We ran HSE06@PBE on a (110) slab of zinc-blende Si0.5Ge0.5 (4.0-Å-thick slab passivated with hydrogen) and found that its ionization potential is 5.41 eV.
We ran HSEsol on a (110) slab of zinc telluride (ZnTe) (6.6 Å thin film) and found that its ionization potential is 5.86 eV. Experiment gives it an ionisation energy of 5.76 eV ((110) face).
When an ultrathin sheet of 3R-WS2 (1 monolayer) is calculated with DFT-LDA, the ionization potential is 5.81 eV. In the lab, WS2 (R3m) shows an ionisation energy of 5.74 eV (film, 1 layer).
We ran DFT (PBE) on a sheet of Sn2Pt2S3Se5 (remark: doubtful) and found that its ionization potential is 5.92 eV.
We ran PBEsol+D3(BJ) on the (110) surface of zinc-blende InP [F-43m] (12.6 Å film) and found that its ionization potential is 5.21 eV. In experiments on it, the ionisation energy is 5.68 eV (single crystal, (110) face, photoelectric threshold).
When a (100) slab of Ga3P2As [I-4m2, no. 119] (3.9 Å thin film) is calculated with DFT (PBE), the ionization potential is 5.19 eV.
When a (11-20) slab of CuPt-ordered Ga0.5Al0.5As (10.0 Å thin film) is calculated with HSE06@PBE, the ionization potential is 5.49 eV.
We ran DFT-LDA on an ultrathin sheet of ordered In0.5Ga0.5Se [P-3m1, no. 164] (2 ML) and found that its ionization potential is 5.72 eV.
When a (100) slab of strontium hafnium titanium oxide (Sr2HfTiO6) [I4/m, no. 87] (11.2 Å thin film) is calculated with DFT (PBE), the ionization potential is 6.29 eV.
When an ultrathin sheet of lead selenide (PbSe) [Cmcm, no. 63] (4 ML) is calculated with DFT-LDA, the ionization potential is 4.72 eV.
When a (010) slab of ordered Si0.5Sn0.5 [Cm, no. 8] (6.3-Å-thick slab passivated with hydrogen) is calculated with DFT (PBEsol), the ionization potential is 4.67 eV.
When the (0001) surface of Li3Bi [P63/mmc] (4.2 Å film) is calculated with PBE+D3(BJ), the ionization potential is 2.84 eV. When Li3Bi (Fm-3m) is measured, the ionisation energy is 3.6 eV (photoemissive threshold).
We ran PBE+D3 on a (0001) slab of alpha-quartz GeO2 (7.6 Å thin film) and found that its ionization potential is 8.09 eV.
We ran HSE06@PBE on a sheet of WMoS2Se2 [Pm] (1 layer) (remark: doubtful) and found that its ionization potential is 5.30 eV.
When a (010) slab of barium gallium arsenide (BaGa2As2) [P21/c, no. 14] (20.2 Å thin film) is calculated with HSE06@PBE, the ionization potential is 4.51 eV.
When a (11-20) slab of Cd2AsCl [P3m1, no. 156] (4.5 Å thin film) is calculated with HSE06 hybrid DFT, the ionization potential is 5.92 eV.
When an ultrathin sheet of BiSb3Te6 [Pm, no. 6] (2 ML) is calculated with RPBE+D3, the ionization potential is 4.70 eV.
We ran PBE+D3(BJ) on an ultrathin sheet of Sb2SeTe2 [Pm, no. 6] (2 ML) (remark: doubtful) and found that its ionization potential is 4.97 eV.
We ran HSE06@PBE on the (001) surface of LiAlO2 [P41212] (4.7 Å film) and found that its ionization potential is 7.37 eV.
When a sheet of Sb4Se3Te3 [Pm] (1 layer) is calculated with PBE+D3(BJ) (remark: doubtful), the ionization potential is 4.85 eV.
We ran HSEsol on a (11-20) slab of InAlPSb [P3m1, no. 156] (8.6 Å thin film) and found that its ionization potential is 5.58 eV.
We ran DFT (PBE) on a (10-10)-oriented film of zinc oxide (ZnO) (around 14 angstroms thick, outermost zinc swapped out for magnesium) and found that its ionization potential is 5.07 eV.
When a (100) slab of matlockite-type SrFCl (4.2 Å thin film) is calculated with DFT (PBE), the ionization potential is 7.75 eV.
When a (11-20) slab of CuYOS [R3m, no. 160] (11.4 Å thin film) is calculated with WC, the ionization potential is 3.98 eV.
We ran optB88-vdW on an ultrathin sheet of BiSbSeTe2 [R3m, no. 160] (1 monolayer) (remark: doubtful) and found that its ionization potential is 4.47 eV.
We ran DFT (PBEsol) on a (100) slab of BaLiTeF [P4/nmm, no. 129] (6.7 Å thin film) and found that its ionization potential is 3.89 eV.
We ran r2SCAN meta-GGA on a (100) slab of barium magnesium silicide (BaMgSi) [P4/nmm, no. 129] (4.6 Å thin film) and found that its ionization potential is 1.91 eV.
When an ultrathin sheet of bismuth indium selenide (BiInSe3) [R3m, no. 160] (3 ML) is calculated with PBE+D3(BJ) (remark: doubtful), the ionization potential is 5.05 eV.
We ran DFT (PBEsol) on a (100) slab of LiSbTe2 [P-421m, no. 113] (11.0 Å thin film) and found that its ionization potential is 4.93 eV.
When a (11-20) slab of InGaAsSb [P3m1, no. 156] (4.4 Å thin film) is calculated with DFT (PBE), the ionization potential is 5.19 eV.
We ran DFT-LDA on a (11-20)-oriented film of B2NP (thickness t ≈ 7 Å (ordered-cell indices), Sb substitution at the outermost P sites) and found that its ionization potential is 4.67 eV.
We ran PBE0@PBE on a (110)-oriented film of LiSi2N3 (thickness t ≈ 9 Å (ordered-cell indices), Ag substitution at the outermost Li sites) and found that its ionization potential is 6.08 eV.